MEAM (force field) gives B2 CoFe (Pm-3m) (-1% uniaxial strain along [110]) (remark: without LO-TO splitting) a highest-frequency Γ mode without LO–TO splitting of 291 cm⁻¹. PET-MAD-S 1.6 (machine-learned potential) gives HgZn₅STe₅ (P3m1) (remark: without LO-TO splitting) a highest-frequency Γ mode without LO–TO splitting of 303 cm⁻¹. PET-OMat-S (machine-learned potential) predicts that HfZrPd₂Al₂ (P6̄2m) (remark: without LO-TO splitting) has a highest-frequency Γ mode without LO–TO splitting of 308 cm⁻¹. PBE+D3 predicts that MgCdZnO₃ (P3m1) (under uniaxial strain of +3% in the [0001] direction) (remark: without LO-TO splitting) has a highest-frequency Γ mode without LO–TO splitting of 578 cm⁻¹. MACE-MPA-0 (machine-learned potential) predicts that a two-dimensional (2D) nanosheet of GeSb₂Te₄ (remark: without LO-TO splitting) has a highest-frequency Γ mode without LO–TO splitting of 192 cm⁻¹. PET-MAD-S 1.6 (machine-learned potential) predicts that ordered Hg₀.₅Zn₀.₅Te (R3m) (remark: without LO-TO splitting) has a highest-frequency Γ mode without LO–TO splitting of 173 cm⁻¹. GGA-PBEsol predicts that hcp Ni (under uniaxial strain of -0.8% in the [11̄00] direction) (remark: without LO-TO splitting) has a highest-frequency Γ mode without LO–TO splitting of 306 cm⁻¹. When InP (F-43m) is measured, the highest zone-centre phonon is 304 cm⁻¹ (at room temperature, by Raman scattering, on a single crystal). SevenNet-0 (machine-learned potential) gives InP (remark: without LO-TO splitting) a highest-frequency Γ mode without LO–TO splitting of 274 cm⁻¹. GFN1-xTB (tight binding) predicts that CaF2-type NiSi₂ (under uniaxial strain of -2% in the [110] direction) (remark: without LO-TO splitting) has a highest-frequency Γ mode without LO–TO splitting of 226 cm⁻¹. MACE-MPA-0 (machine-learned potential) predicts that NiAs₂ (Pa3̄) (at the lattice parameters of PtAs₂) (remark: without LO-TO splitting) has a highest-frequency Γ mode without LO–TO splitting of 192 cm⁻¹. PET-MAD-S 1.6 (machine-learned potential) predicts that ordered Cd₀.₅Zn₀.₅O (P4̄m2) (under uniaxial strain of -0.75% in the [100] direction) (remark: without LO-TO splitting) has a highest-frequency Γ mode without LO–TO splitting of 507 cm⁻¹. SevenNet-0 (machine-learned potential) gives Pb₂ZrTiO₆ (P4/mmm) (remark: without LO-TO splitting) a highest-frequency Γ mode without LO–TO splitting of 769 cm⁻¹. PET-MAD-S 1.6 (machine-learned potential) predicts that ordered Ga₀.₈Al₀.₂As (I4̄m2) (remark: without LO-TO splitting) has a highest-frequency Γ mode without LO–TO splitting of 382 cm⁻¹. PET-OMat-S (machine-learned potential) gives a sheet of WSSe (+2% uniaxial strain in its plane, at right angles to a shortest lattice vector) (remark: without LO-TO splitting) a highest-frequency Γ mode without LO–TO splitting of 394 cm⁻¹. When unstrained SiC (3C (zinc blende), F-43m) is measured, the highest zone-centre phonon is 797.5 cm⁻¹ (292 K, FTIR reflectance). PET-OMat-S (machine-learned potential) gives 3C-SiC (F-43m) (+1% biaxial strain in the (111) plane, other dimensions held) (remark: without LO-TO splitting) a highest-frequency Γ mode without LO–TO splitting of 769 cm⁻¹. MACE-MPA-0 (machine-learned potential) predicts that Sn₄C₉Si₃ (P3m1) (remark: without LO-TO splitting) has a highest-frequency Γ mode without LO–TO splitting of 1081 cm⁻¹.